Calculated properties

When C16H8Br2N2O2 (P21/c) is measured, the optical gap is 1.71 eV (film, 20 nm, UV-vis absorption). At the HISS level, C16H8Br2N2O2 (P21/c) shows a calculated minimum direct energy gap of 1.891 eV and a harmonic average of the effective mass of holes over crystal directions of 5.420 mₑ.
At the HSE06+D3(BJ) level, C6HF5O (Cc) (-3% uniaxial strain along [100], other dimensions held) shows a calculated minimum direct energy gap of 4.354 eV, an E_strain of 0.598 meV atom⁻¹ and a uniaxial stress (+ tensile, − compressive) of -0.620 GPa.
At the HSE06 hybrid DFT level, O6SbY3 (R-3) shows a calculated minimum direct energy gap of 3.168 eV.
At the HSE06 hybrid DFT level, AgAlBaF6 (P312) (at p = 1.5 GPa) shows a calculated minimum direct energy gap of 5.135 eV and a median energy of optical excitations of 16.67 eV.
At the r²SCAN+D4+SOC level, C8H8Br4 (P21/c) shows a calculated minimum direct energy gap of 3.694 eV.
According to HSE06 hybrid DFT, CaP4 (P21/c) has a calculated minimum direct energy gap of 1.736 eV and a harmonic average of the effective mass of holes over crystal directions of 0.589 mₑ.
At the r2SCAN meta-GGA level, As3Be4Cs (P4/mmm) shows a calculated minimum direct energy gap of 1.135 eV.
According to mTASK, Hf2S8SnZr (P1) (at p = 1.5 GPa) has a calculated minimum direct energy gap of 1.614 eV.
According to DFT (PBEsol), Ga2InN6Sc3 (Amm2) has a calculated minimum direct energy gap of 0.820 eV.
According to GW (G0W0@PBE), HBr phase III (Cmc21) (+2.4% biaxial strain in the (001) plane, other dimensions held) has a calculated minimum direct energy gap of 7.280 eV.
According to HSE06+D3, C6H6IP (P21/m) has a calculated minimum direct energy gap of 3.843 eV.
According to DFT-LDA, C2H4S2 (Pna21) (at p = 4.5 GPa) has a calculated minimum direct energy gap of 1.846 eV.
According to HSE06 hybrid DFT, PbTi3O7 (P21/m) has a calculated minimum direct energy gap of 3.638 eV.
At the HSE12s level, Mg2O5Sc2 (P63/mmc) shows a calculated minimum direct energy gap of 5.487 eV and a harmonic average of the effective mass of holes over crystal directions of 1.591 mₑ.
Experiment gives N2 (Pa-3) an optical gap of 8.5 eV (film, 6 K, VUV absorption). According to rVV10, alpha-nitrogen (N) has a calculated minimum direct energy gap of 7.103 eV.
At the WC level, YBiO2Te (P21/m) shows a calculated minimum direct energy gap of 1.768 eV.